First-principles data

We ran hybrid DFT (HSE06) on monoclinic O7Si2Ti2 (space group C2/m, monoclinic) and found that its computed band gap is 3.19 eV.

When hexagonal perovskite Ba5O15Ta4 is calculated with G0W0 with spin-orbit coupling, the computed band gap is 4.98 eV. As measured, it has a band gap of 3.98 eV (powder, UV-vis diffuse reflectance).